DFT results

With GGA-PBEsol, we obtain for HfRu₂B₂ (space group I4/mmm, no. 139) a ΔEf of -0.48 eV/atom.
Calculations on Au4Sn (space group I4/m) with HSE yield a ΔEf of -0.03 eV/atom.
With GGA-PBEsol, we obtain for ZrCuAl (space group P63/mmc) a ΔEf of -0.38 eV/atom.
With r2SCAN+SOC, we obtain for BaAu₃Ge (space group I4mm, no. 107) a ΔEf of -0.56 eV/atom.
With AM05, we obtain for LaSbO4 (space group I41/a) (remark: doubtful: it includes the strain energy of another functional's geometry) a ΔEf of -2.19 eV/atom.
With GGA-PBEsol, we obtain for Zr2PtRuSi2 (space group Pmn21) a ΔEf of -1.11 eV/atom.
With SevenNet-l3i5 (machine-learned potential), we obtain for Pb₂CuO₂F₂ (space group I4/mmm, no. 139) a ΔEf of -1.45 eV/atom.
Calculations on HfPdCu₄ (space group F4̄3m, no. 216) with r2SCAN-L yield a ΔEf of -0.31 eV/atom.
Calculations on Zn₃S₂Te (space group P3m1, no. 156) with rSCAN (remark: doubtful: it includes the strain energy of another functional's geometry) yield a ΔEf of -0.78 eV/atom.
With r2SCAN+D3(BJ), we obtain for BaSr₂O₃ (space group Cmcm, no. 63) a ΔEf of -2.89 eV/atom.
Calculations on BaScTe3 (space group C2/m) with r²SCAN (remark: doubtful: it relaxed to a cell whose proportions differ from the given one's by over 8%) yield a ΔEf of -1.48 eV/atom.
With HSE, we obtain for Al3InS6 (space group R3) a ΔEf of -1.00 eV/atom.
Calculations on Ba₄ZnO₅ (space group I4, no. 79) with MACE-MPA-0 (machine-learned potential) yield a ΔEf of -2.26 eV/atom.
With DFT-LDA, we obtain for In₄P₂NSb (space group P3m1, no. 156) a ΔEf of 0.01 eV/atom.
With PET-OMat-S+D3(BJ) (machine-learned potential), we obtain for CsAlSi (space group P6₃/mmc, no. 194) a ΔEf of 0.03 eV/atom.
Calculations on ZnSiPSb (space group Cc, no. 9) with GGA-PBEsol yield a ΔEf of -0.10 eV/atom.
With r²SCAN, we obtain for MgCdGe₂As₄ (space group I4̄, no. 82) a ΔEf of -0.26 eV/atom.
With GGA-PBEsol, we obtain for GaAlSb2 (space group P2/m) a ΔEf of 0.00 eV/atom.
With WC, we obtain for Na₃F₂Cl (space group P3̄m1, no. 164) a ΔEf of -2.48 eV/atom.
Calculations on CsRb₃N₆I₂ (space group P4, no. 75) with r²SCAN yield a ΔEf of -0.75 eV/atom.
With LAK, we obtain for Ga₂Al₂AsSb₃ (space group R3m, no. 160) (remark: doubtful: it includes the strain energy of another functional's geometry) a ΔEf of -0.28 eV/atom.
Calculations on fluorite CdF2 (space group Fm-3m) with RPA@r2SCAN yield a ΔEf of -2.37 eV/atom. Experimentally, it has a formation enthalpy of -700 kJ/mol (298 K, thermochemical tables).
Calculations on TaRu2 (space group Cmmm) with AM05 (remark: doubtful: it includes the strain energy of another functional's geometry) yield a ΔEf of -0.21 eV/atom.
Calculations on Sr2CaInN (space group P4/mmm) with WC yield a ΔEf of -0.60 eV/atom.